Simulation summary

Task: estimate the DFT-r2SCAN result for SmRuGe (space group P4/nmm, no. 129).
Answer: bulk modulus 96 GPa

Task: estimate the DFT-r2SCAN result for InGaO$_3$ (space group R3m, no. 160).
Answer: bulk modulus 197 GPa

Q: What does r²SCAN+U give for Sr$_6$MgFe$_2$WO$_{14}$ (space group P4, no. 75)?
A: The bulk modulus is 131 GPa.

Task: estimate the DFT-r2SCAN result for La2SnO (space group Pnma).
Answer: bulk modulus 44 GPa

Q: What does r²SCAN+rVV10 give for Al$_2$BiSb (space group R3m, no. 160)?
A: The bulk modulus is 52 GPa.

Q: What does DFT-r2SCAN give for Hf$_4$P$_2$N$_3$ (space group R-3m, no. 166)?
A: The bulk modulus is 199 GPa.

Task: estimate the DFT-r2SCAN result for dysprosia (Dy$_2$O$_3$) (space group P-3m1, no. 164).
Answer: bulk modulus 158 GPa
Experimentally, Dy2O3 (Ia-3) has a bulk modulus of 150 GPa (293 K).

Q: What does DFT-r2SCAN give for Ge$_7$Si$_{25}$ (space group P1, no. 1)?
A: The bulk modulus is 92 GPa.

Task: estimate the DFT-r2SCAN result for LuCo (space group Pm-3m, no. 221).
Answer: bulk modulus 89 GPa

Task: estimate the r²SCAN+rVV10 result for CsGaSe$_3$ (space group R-3, no. 148).
Answer: bulk modulus 11 GPa

Task: estimate the r²SCAN+rVV10 result for CsCa$_2$Cl$_5$ (space group Cmmm, no. 65).
Answer: bulk modulus 28 GPa

Task: estimate the DFT-r2SCAN result for Sm$_4$IrTl (space group F-43m, no. 216).
Answer: bulk modulus 63 GPa

Task: estimate the DFT-r2SCAN result for TlZnBO3 (space group P-1, no. 2).
Answer: bulk modulus 19 GPa

Q: What does DFT-PBEsol give for Sc$_4$SnSe$_3$ (space group I4/mmm, no. 139)?
A: The bulk modulus is 82 GPa.

Q: What does r²SCAN+rVV10 give for AcSBr (space group P2$_1$/c, no. 14)?
A: The bulk modulus is 34 GPa.

Task: estimate the r²SCAN+rVV10 result for Ta$_2$PtSe$_7$ (space group C2/m, no. 12).
Answer: bulk modulus 40 GPa

Q: What does DFT-r2SCAN give for CsUV$_3$O$_{11}$ (space group P-1, no. 2)?
A: The bulk modulus is 61 GPa.

Task: estimate the DFT-r2SCAN result for TiNb$_{15}$Co$_{16}$Ge$_{12}$Si$_4$ (space group R3m, no. 160).
Answer: bulk modulus 195 GPa

Q: What does DFT-r2SCAN give for MnBe$_2$P$_2$ (space group P4$_2$/nmc, no. 137)?
A: The bulk modulus is 78 GPa.

Task: estimate the r²SCAN+rVV10 result for Ag3InF6 (space group R-3).
Answer: bulk modulus 36 GPa

Q: What does r²SCAN+rVV10 give for Cu2MgSiTe4 (space group I-42m, no. 121)?
A: The bulk modulus is 55 GPa.

Task: estimate the DFT-r2SCAN result for CoZn3Ga (space group R-3m).
Answer: bulk modulus 97 GPa

Task: estimate the DFT-r2SCAN result for Zr$_{15}$Co$_{13}$Bi$_{15}$ (space group Imm2, no. 44).
Answer: bulk modulus 122 GPa

Task: estimate the DFT-r2SCAN result for Lu$_7$GeNb$_7$WO$_{32}$ (space group P2, no. 3).
Answer: bulk modulus 151 GPa

Q: What does DFT-r2SCAN give for Ge3SiO8 (space group C2/m)?
A: The bulk modulus is 266 GPa.

Q: What does r²SCAN+U give for MnHfO$_3$ (space group Pba2, no. 32)?
A: The bulk modulus is 163 GPa.

Task: estimate the r²SCAN+rVV10 result for Y2ON (space group I41/amd).
Answer: bulk modulus 170 GPa

Task: estimate the r²SCAN+rVV10 result for ordered Sn$_{0.5}$Ge$_{0.5}$As (space group C2/m, no. 12).
Answer: bulk modulus 34 GPa

Task: estimate the DFT-r2SCAN result for SrCaRu2Al2B (space group I4mm).
Answer: bulk modulus 62 GPa

Q: What does DFT-r2SCAN give for delafossite copper gallium oxide?
A: The bulk modulus is 175 GPa.
In experiments on it, the bulk modulus is 202 GPa (delafossite, powder).

Task: estimate the r²SCAN+rVV10 result for CdIn$_4$P$_4$Se (space group R3m, no. 160).
Answer: bulk modulus 67 GPa

Task: estimate the DFT-r2SCAN result for LuB$_2$C$_2$ (space group Pbam, no. 55).
Answer: bulk modulus 196 GPa